Compound & Symmetry & Functional & Remark & Result & experiment \\
\hline
Ag2FBr & P4/nmm & PBE+D3 & - & hole mass (harmonic mean over directions) 0.885 m_e & - \\
AgAl & P-6m2 & PET-OMat-S (machine-learned potential) & - & volume 16.8 Å³ per atom & AgAl (R-3m): volume = 17.18 Å³/atom (diffraction) \\
GeHfO4 & P21 & DFT (PBE) & doubtful & hole mass (harmonic mean over directions) 2.897 m_e & - \\
Au-Zn compound AuZn2 & Fm-3m & WC & - & volume 18.0 Å³ per atom & - \\